- magnesium niobium oxide MgNb2O6 [#60]: r2SCAN+rVV10 a-axis length 14.183 Å, unit-cell edge length b 5.691 Å, c 5.015 Å [measured: a = 14.188, b = 5.7, c = 5.033 Å (diffraction, on the paper's own axes)]
- stibnite-type Bi2S3: BLYP (remark: it relaxed far from the starting structure) a-axis length 14.110 Å, unit-cell edge length b 4.114 Å, c 11.286 Å [measured: a = 11.269, b = 3.972, c = 11.129 Å (diffraction, on the paper's own axes)]
- trirutile-type NiTa2O6: HSEsol a-axis length 4.692 Å, c 9.034 Å [measured: a = 4.71, c = 9.12 Å (tetragonal, FeTa2O6 type)]
- ZnAl2O4 spinel: rev-vdW-DF2 a-axis length 8.132 Å [measured: a = 8.086 Å (spinel, X-ray diffraction)]
- erbium palladium antimonide ErPdSb [#216]: optB88-vdW a-axis length 6.550 Å [measured: a = 6.472 Å (single crystal, single-crystal X-ray diffraction)]
- rhombohedral S: r2SCAN+D4 a-axis length 10.761 Å, c 4.232 Å [measured: a = 10.818, c = 4.28 Å (rhombohedral, S6 rings, 298 K, X-ray diffraction)]
- silver molybdenum oxide Ag2MoO4 [#227]: LAK a-axis length 9.438 Å [measured: a = 9.26 Å (spinel)]
- Bi2Ge3O9 [#176]: rev-vdW-DF2 a-axis length 6.999 Å, c 9.994 Å [measured: a = 7.006, c = 9.786 Å (diffraction)]
- Hg2SO4 [#13]: revPBE+D3 a-axis length 6.270 Å, unit-cell edge length b 4.502 Å, c 8.706 Å, ∠(a, c) 92.92 deg [measured: a = 6.28, b = 4.427, c = 8.367 Å (X-ray diffraction, on the paper's own axes)]
- Ba2TiO4 [P21/c]: r2SCAN+D3 a-axis length 6.114 Å, unit-cell edge length b 7.654 Å, c 11.822 Å, ∠(a, c) 117.47 deg
- Rb3Sb2Br9 [#164]: rVV10 a-axis length 7.778 Å, c 9.696 Å [measured: a = 7.939, c = 9.718 Å (diffraction)]
- SnF4 [I4/mmm]: r2SCAN+D4 a-axis length 4.069 Å, c 7.774 Å [measured: a = 4.05, c = 7.93 Å (diffraction)]